First-principles data

Formula; Symmetry; observed; Functional; Average volume per atom [Å³/atom]
NiRhAs; P4/nmm; volume = 12.93 Å³/atom (diffraction); MACE-MPA-0 (machine-learned potential); 13
SnSi₅C₆; Pm; -; PET-MAD-S 1.6 (machine-learned potential); 11